DFT results

MoO$_3$ (molybdenum trioxide) (Pm$\bar{3}$m) (keeping the OsO$_3$ lattice) was studied in HSEsol (remark: doubtful: the step to a band edge, which was taken from another method's bands, may not hold here), where its calculated lowest direct band-gap energy E$_{dir}$ equals 1.919 eV. Experimentally, MoO3 (orthorhombic alpha-MoO3, Pnma) has a smallest direct gap of 3.2 eV (nanostructure, diffuse reflectance spectroscopy).
Within HSE06@PBE, MgLa2SiO6 (P4/mmm) is found to have a calculated lowest direct band-gap energy E$_{dir}$ of 4.994 eV.
Within HSE06, Cu$_2$GaAlO$_4$ (P$\bar{3}$m1) (under biaxial strain of +2.4% in the (0001) plane) is found to have a calculated lowest direct band-gap energy E$_{dir}$ of 4.196 eV.
Na$_2$FeO$_3$ (Cmc2$_1$) (+1% (001) biaxial strain, out-of-plane dimension fixed) was studied in PBE0 (remark: doubtful: the step to a band edge, which was taken from another method's bands, may not hold here), where its calculated lowest direct band-gap energy E$_{dir}$ equals 2.964 eV.
TiSiO$_4$ (titanium orthosilicate) (F$\bar{4}$3m) (under biaxial strain of +1.5% in the (001) plane) was studied in GW (G0W0 from PBE), where its calculated lowest direct band-gap energy E$_{dir}$ equals 7.020 eV.
Within HSE06@PBE, thortveitite-type cadmium pyroarsenate is found to have a calculated lowest direct band-gap energy E$_{dir}$ of 3.877 eV.
Within PBE0@PBE, MgZnSe$_2$ (P6$_3$mc) (under biaxial strain of +2.4% in the (0001) plane) is found to have a calculated lowest direct band-gap energy E$_{dir}$ of 3.235 eV.
Within PBE, Y2ScAlN4 (P2/m) (at 6 GPa) is found to have a calculated lowest direct band-gap energy E$_{dir}$ of 0.197 eV.
beta-silicon nitride (P6$_3$/m) (+1.5% shear, axes [1$\bar{1}$00] and [11$\bar{2}$0]) was studied in HSE06@PBE, where its calculated lowest direct band-gap energy E$_{dir}$ equals 5.957 eV. When unstrained Si3N4 (cubic spinel, Fd-3m) is measured, the band gap is 4.8 eV (powder, soft X-ray absorption and emission spectroscopy).
Within PBEsol, GaAlN$_2$ (P3m1) is found to have a calculated lowest direct band-gap energy E$_{dir}$ of 2.838 eV.
In8TeSSe6 (Cm) (+1.6% biaxial strain in the (100) plane, other dimensions held) was studied in r2SCAN+D3(BJ), where its calculated lowest direct band-gap energy E$_{dir}$ equals 0.613 eV.
CsAgMgSe2 (P-4m2) was studied in GW (G0W0 from PBE), where its calculated lowest direct band-gap energy E$_{dir}$ equals 1.135 eV.
ZrSiO$_4$ (zirconium silicate) (F$\bar{4}$3m) (under biaxial strain of -0.5% in the (110) plane) was studied in B3LYP, where its calculated lowest direct band-gap energy E$_{dir}$ equals 6.664 eV.
Within GFN1-xTB (tight binding), rutile TiO2 (P42/mnm) (-1.5% biaxial strain in the (001) plane) is found to have a calculated lowest direct band-gap energy E$_{dir}$ of 1.448 eV. In experiments on unstrained TiO2 (rutile, P42/mnm), the smallest direct gap is 3.2 eV.
Within GW (G0W0 from PBE), ScInSe$_3$ (P3m1) is found to have a calculated lowest direct band-gap energy E$_{dir}$ of 2.141 eV.
Within HSE06@PBE, an atomically thin sheet of In$_4$N$_3$Cl$_3$ is found to have a calculated lowest direct band-gap energy E$_{dir}$ of 1.972 eV.